Lattice constant a: theory against experiment

cubic Laves phase LuFe2: expt.: 7.217 Å; 7.218 Å (MgCu2 type) | calculated: MS2 7.052 Å; r²SCAN 7.223 Å; PBE0 7.448 Å
DyCo3B2 (P6/mmm): expt.: 5.028 Å (298 K); 5.033 Å (diffraction) | calculated: GGA-PBEsol 4.93 Å
galena (PbS) (Fm-3m): expt.: 5.936 Å (halite, 298 K) | calculated: PBE0 5.966 Å; LDA 5.843 Å; GGA-PBEsol 5.902 Å
EuPt4B (P6/mmm): expt.: 5.617 Å (293 K, diffraction) | calculated: PBE+U 5.566 Å
VZn3 (Pm-3m): expt.: 3.848 Å (diffraction) | calculated: GGA-PBEsol 3.765 Å; GGA-PBE 3.824 Å; r²SCAN 3.78 Å
NdAl2Ge2 (P-3m1): expt.: 4.269 Å (powder, X-ray diffraction) | calculated: GGA-PBEsol 4.224 Å
Tm2CdS4 (Fd-3m): expt.: 11.1 Å (spinel) | calculated: GGA-PBE 11.18 Å; PBE0 11.12 Å; r²SCAN 11.11 Å
double perovskite BaPrMn2O6: expt.: 3.889 Å (single crystal, 295 K, single-crystal neutron diffraction); 3.904 Å (295 K, powder X-ray diffraction) | calculated: PBE+U 3.943 Å
RbCdSb (P4/nmm): expt.: 4.823 Å (single crystal, 100 K, single-crystal X-ray diffraction) | calculated: GGA-PBEsol 4.836 Å; r²SCAN 4.931 Å
Be12Pt (I4/mmm): expt.: 7.237 Å (ThMn12 type) | calculated: GGA-PBE 7.244 Å
Cs3MnCl5 (I4/mcm): expt.: 9.175 Å (single crystal, 298 K, single-crystal X-ray diffraction); 9.21 Å (Cs3CoCl5 type, X-ray diffraction) | calculated: r²SCAN 9.242 Å
Th2Zn17-type Y2Fe17: expt.: 8.48 Å ((R) rhombohedral); 8.46 Å (Th2Zn17 type); 8.51 Å (Th2Zn17 type, X-ray diffraction) | calculated: r²SCAN 8.557 Å
Mg2Cu3SbO6 (R-3c): expt.: 5.344 Å | calculated: r²SCAN 5.341 Å
YbFe2O4 (R-3m): expt.: 3.45 Å | calculated: GGA-PBEsol 3.404 Å; r²SCAN 3.439 Å; GGA-PBE 3.446 Å
211 MAX phase Ta2AlC: expt.: 3.08 Å (powder, X-ray diffraction); 3.07 Å (MAX phase); 3.075 Å; 3.079 Å (polycrystal, experiment) | calculated: GGA-PBEsol 3.067 Å; r²SCAN 3.075 Å; PBE0 3.079 Å
Ni2Ga (P63/mmc): expt.: 3.99 Å (B8) | calculated: GGA-PBE 4.051 Å; GGA-PBEsol 3.992 Å